First-principles data

Al4NP2As (Pmm2), uniaxially strained by -1% along [001] by r2SCAN (remark: without LO-TO splitting) -> highest Γ-point phonon frequency 538 1/cm
CdHg5Se2Te4 (Cm), at 1 GPa by Stillinger-Weber (force field) (remark: without LO-TO splitting) -> highest Γ-point phonon frequency 231 1/cm
MgPtPd2 (P4/mmm), +2% biaxial strain in the (001) plane by HSE12s (remark: without LO-TO splitting) -> highest Γ-point phonon frequency 252 1/cm
SbI3Br2Cl6 (P-1) by CHGNet 0.3.0+D3(BJ) (machine-learned potential) (remark: without LO-TO splitting) -> highest Γ-point phonon frequency 317 1/cm
RbNa2H3 (Immm), uniaxially strained by +1.5% along [001] by PET-MAD-S 1.6 (machine-learned potential) (remark: without LO-TO splitting) -> highest Γ-point phonon frequency 876 1/cm
B20 NiSi (P213), -1% biaxial strain in the (001) plane by MACE-MPA-0 (machine-learned potential) (remark: without LO-TO splitting) -> highest Γ-point phonon frequency 371 1/cm; vs experiment: NiSi (Pnma): highest zone-centre phonon = 398 cm⁻¹ (film, Raman scattering at room temperature)
AgCuMnSiTe4 (I-4) by PBEsol (remark: without LO-TO splitting) -> highest Γ-point phonon frequency 329 1/cm
LiVTe2 (P63/mmc), on the lattice of LiNbTe2 by r2SCAN (remark: without LO-TO splitting) -> highest Γ-point phonon frequency 302 1/cm
TaMoSe3Te (P3m1) by r2SCAN+D3(BJ) (remark: without LO-TO splitting) -> highest Γ-point phonon frequency 313 1/cm
PbGe3 (R3m), at the lattice parameters of SnGe3 by PBEsol (remark: without LO-TO splitting) -> highest Γ-point phonon frequency 274 1/cm
CdAlSbSe (R3m) by CAM-B3LYP (remark: without LO-TO splitting) -> highest Γ-point phonon frequency 346 1/cm
Ti3Mo2 (R-3m) by EAM (force field) (remark: without LO-TO splitting) -> highest Γ-point phonon frequency 299 1/cm
MgTe (P42/mnm), under an applied pressure of 1.5 GPa by r2SCAN (remark: without LO-TO splitting) -> highest Γ-point phonon frequency 286 1/cm
SnGeSi6 (Pm) by CHGNet 0.3.0 (machine-learned potential) (remark: without LO-TO splitting) -> highest Γ-point phonon frequency 386 1/cm
InGa2AlSb4 (C2/m) by HSE06 (remark: without LO-TO splitting) -> highest Γ-point phonon frequency 224 1/cm
K2BaPtO4 (I-4m2) by HSE03 (remark: without LO-TO splitting) -> highest Γ-point phonon frequency 733 1/cm
beta1-Mg3Nd by SevenNet-0 (machine-learned potential) (remark: without LO-TO splitting) -> highest Γ-point phonon frequency 194 1/cm
In5P4Sb (I-4), at the lattice parameters of In5As4Sb by GFN1-xTB (tight binding) (remark: without LO-TO splitting) -> highest Γ-point phonon frequency 313 1/cm
Cs2K2Mg4SbAs3 (I4mm), -1.5% biaxial strain parallel to (001) by r2SCAN (remark: without LO-TO splitting) -> highest Γ-point phonon frequency 324 1/cm
Y2NiAg (Amm2), sheared by +2.25% between the [001] and [100] axes by r2SCAN (remark: without LO-TO splitting) -> highest Γ-point phonon frequency 185 1/cm
Ba6InGaO10 (I-42m), -1.5% biaxial strain in the (001) plane by r2SCAN (remark: without LO-TO splitting) -> highest Γ-point phonon frequency 629 1/cm
cubic perovskite BaMoO3 (Pm-3m), +0.5% uniaxial strain along [001] by HSE06 (remark: without LO-TO splitting) -> highest Γ-point phonon frequency 546 1/cm
Ge2Zn3O5 (Cm) by PBEsol (remark: without LO-TO splitting) -> highest Γ-point phonon frequency 644 1/cm
MgGa2GeN4 (I-42m), -1.5% strain along the [001] axis, no transverse cell relaxation by r2SCAN (remark: without LO-TO splitting) -> highest Γ-point phonon frequency 742 1/cm